DFT results

1. ZnGa2S4 (P-42m): r²SCAN+rVV10 formation energy -0.9 eV atom⁻¹
2. SrMo3Te3 (P63/m, No. 176): r²SCAN+rVV10 formation energy -0.7 eV atom⁻¹
3. Ti5V (Amm2, No. 38), spin polarisation off: r2SCAN meta-GGA formation energy 0.1 eV atom⁻¹
4. C16 Zr2Ni (I4/mcm): r2SCAN meta-GGA formation energy -0.3 eV atom⁻¹; vs lab value: formation enthalpy -112 kJ/mol (powder, calorimetry)
5. ScSbS3 (R-3m, No. 166): r²SCAN+rVV10 formation energy -1.2 eV atom⁻¹
6. ZrSn (Fm-3m): r2SCAN meta-GGA formation energy -0.4 eV atom⁻¹
7. La17Sn6VO36 (P1, No. 1): r2SCAN meta-GGA formation energy -3.1 eV atom⁻¹
8. DyNiGe (Pnma, No. 62): r2SCAN meta-GGA formation energy -0.8 eV atom⁻¹
9. Mg2In2Se5 (P-3m1, No. 164): r²SCAN+rVV10 formation energy -1.0 eV atom⁻¹
10. Ba2Mg6Sn3 (P-62m, No. 189): r2SCAN meta-GGA formation energy -0.4 eV atom⁻¹
11. bismuth arsenate (I41/amd, No. 141): r2SCAN meta-GGA formation energy -1.4 eV atom⁻¹; vs lab value: BiAsO4 (phase not stated): formation enthalpy -1.3736 eV/atom (298.15 K)
12. CuAl2-type Ta2Ni: r²SCAN+rVV10 formation energy -0.3 eV atom⁻¹
13. calcium chromate (I41/amd, No. 141): r2SCAN meta-GGA formation energy -2.5 eV atom⁻¹; vs lab value: formation enthalpy -1379 kJ/mol (298.15 K)
14. Ca3Pd4As4 (Immm): r2SCAN meta-GGA formation energy -1.0 eV atom⁻¹
15. Ba4CaTi5O15 (P4/mmm): r²SCAN+U formation energy -3.4 eV atom⁻¹
16. Al16GeSi7Se8 (I-4, No. 82): r²SCANh formation energy -0.4 eV atom⁻¹